Calculated properties

Compound  Space group  System  Functional  Remark  Result  experimental value
cubic perovskite GdAlO3  -  -  r2SCAN+rVV10  -  maximum local spin moment 6.753 μB  GdAlO3 (Pnma): ordered moment 6.1 μB (for Gd, below 0.83 of the Néel temperature, neutron diffraction)
PtPdF8  C2  -  PBE  -  enthalpy of formation -1.27 eV per atom  -
NiSi2  Fm-3m  -  PBEsol  -  density of states within about 0.2 eV of the Fermi energy 0.298 states/eV per atom; ⟨v_F⟩ 6.609 10⁵ m/s  -
CuAu2In3  P3m1  -  r2SCAN  -  density of states within about 0.2 eV of the Fermi energy 0.344 states/eV per atom  -
Mo3WS8  Imm2  +1% biaxial strain in the (010) plane  optB88-vdW  -  strain energy 3.078 meV/atom; avg. in-plane stress (+ = tension) 2.626 GPa  -
ordered ZnS0.5Se0.5  I2_12_12_1  -  MACE-MPA-0+D3(BJ) (machine-learned potential)  -  E − E(P-4m2 order, 33% unlike pairs) -2.465 meV/atom  -
RuAl  P213  -  PBE  -  density of states within about 0.2 eV of the Fermi energy 0.740 states/eV per atom  -
PbIn4Te7  P-3m1  -  LDA  doubtful: it includes the strain energy of another functional's geometry  enthalpy of formation -0.28 eV per atom  -
CaZn2PAs  P3m1  -  MACE-MPA-0 (machine-learned potential)  -  enthalpy of formation -0.68 eV per atom  -
ordered PbHf0.5Ti0.5O3  Pmm2  -  PBE  -  unit-cell parameter a 4.054 Å; b-axis lattice constant 8.012 Å; unit-cell edge length c 4.287 Å; density 8.786 g/cc; average nearest-neighbour interatomic distance 2.054 Å; min. O–1NN distance 1.765 Å  -
ZnGeN2  P2_1/c  -  PBEsol  -  shortest interatomic distance involving Zn 1.978 Å  -
ZrMoN2  P-6m2  -  PBEsol  -  mean atomic volume 12.6 Å3/atom  -
In3Ga2AlP6  Cm  -  MACE-MPA-0 (machine-learned potential)  -  mean atomic volume 23.7 Å3/atom  -
Fe2AlO4 spinel  Fd-3m  +1.5% biaxial strain in the (111) plane  PBEsol  doubtful  strain energy 3.930 meV/atom  -
ordered BaZr0.5Ti0.5O3  P4/mmm  uniaxial strain ∥ [110]: +2%  rigid-ion Morse (force field)  -  strain energy 4.111 meV/atom; axial stress under uniaxial loading (tensile positive) 4.721 GPa  -
ordered PbZr0.5Ti0.5O3  P4mm  -  PBEsol  -  static relative permittivity 130.3  PbZr0.5Ti0.5O3 (tetragonal perovskite, mainly c-axis oriented, slight rhombohedral content, P4mm): static permittivity 250 (film, along c, 300 K, LCR meter)